| Compound | Space group | Case | Method | Remark | Result | expt. |
|---|---|---|---|---|---|---|
| V | Im-3m | +1.5% uniaxial strain along [111] | HSE06 hybrid DFT | - | theoretical bandgap energy 0.00 eV | unstrained V (Im-3m): band gap = 0 eV (a metal, no gap) |
| Nb3MoSe2Te6 | P3m1 | - | DFT-LDA | - | density of electronic states g(E) within roughly 0.4 eV on either side of the Fermi level 0.666 states/eV per atom | - |
| CoAu₂NiIn | P3m1 | - | MACE-MPA-0 (machine-learned potential) | - | E_f 0.26 eV per atom | - |
| BaMg₂AsBi | P3m1 | ordering with Cm symmetry, 50% of pairs unlike | r2SCAN meta-GGA | - | theoretical bandgap energy 0.98 eV | - |
| MgZn₅Se₆ | P3m1 | - | MACE-MPA-0 (machine-learned potential) | - | lowest ω_opt(Γ) (< 0 if imaginary) 29.18 cm^-1 | - |
| EuCuTeF | P4/nmm | - | vdW-DF2 | - | atomic volume 22.5 Å^3/atom | - |
| Ni₁₀SeS₇ | P1 | - | DFT (PBEsol) | - | density of electronic states g(E) within roughly 0.4 eV on either side of the Fermi level 0.565 states/eV per atom | - |
| Sr₃Bi₂ (tristrontium dibismuthide) | P3̄m1 | - | DFT-LDA | doubtful: it includes the strain energy of another functional's geometry | structural energy difference relative to the R3̄ form 32.96 meV/atom | - |